Computed values

With LDA, we obtain for Ga2 Mn1 Ru1 (space group P4/mmm, tetragonal) (under an applied pressure of 6 GPa) a density of states within about 0.2 eV of the Fermi level of 0.748 states/eV per atom, a mean Fermi velocity of 3.647 10⁵ m/s and a spin polarisation near the Fermi level of -51.20 %.

Calculations on Nb2AlC MAX phase (space group P63/mmc) with PBEsol yield a density of states within about 0.2 eV of the Fermi level of 0.394 states/eV per atom, a shear modulus (Hill average) of 124.0 GPa, a Young's modulus (Hill average) of 304.7 GPa, an elastic constant C11 of 336.4 GPa, an elastic constant C12 of 98.31 GPa and an elastic constant C13 of 125.4 GPa. As measured, Nb2AlC (P63/mmc) has a shear modulus of 117 GPa and a Young's modulus of 286 GPa (polycrystal, ultrasonic speeds of sound).

With r2SCAN, we obtain for Ge1 Pt1 Sb2 Se4 Te1 (space group Cm, monoclinic) a density of states within about 0.2 eV of the Fermi level of 0.427 states/eV per atom.

Calculations on Mn3 Mo3 Pt2 (space group P-6m2, hexagonal) with WC yield a density of states within about 0.2 eV of the Fermi level of 0.965 states/eV per atom.

With PBE+SOC, we obtain for Pd (palladium) (under an applied pressure of 4.5 GPa) a density of states within about 0.2 eV of the Fermi level of 2.069 states/eV per atom and a mean Fermi velocity of 2.891 10⁵ m/s.

Calculations on Cu1 Ni1 Se1 Te1 (space group R3m, rhombohedral) (under an applied pressure of 12 GPa) with r2SCAN yield a density of states within about 0.2 eV of the Fermi level of 0.519 states/eV per atom and a mean Fermi velocity of 5.929 10⁵ m/s.

With PBE+D3(BJ), we obtain for 1T-TiTe2 (space group P-3m1) a density of states within about 0.2 eV of the Fermi level of 0.474 states/eV per atom and a mean Fermi velocity of 4.586 10⁵ m/s.

Calculations on C3 Ge5 (space group P3m1, trigonal) with PBEsol yield a density of states within about 0.2 eV of the Fermi level of 0.300 states/eV per atom.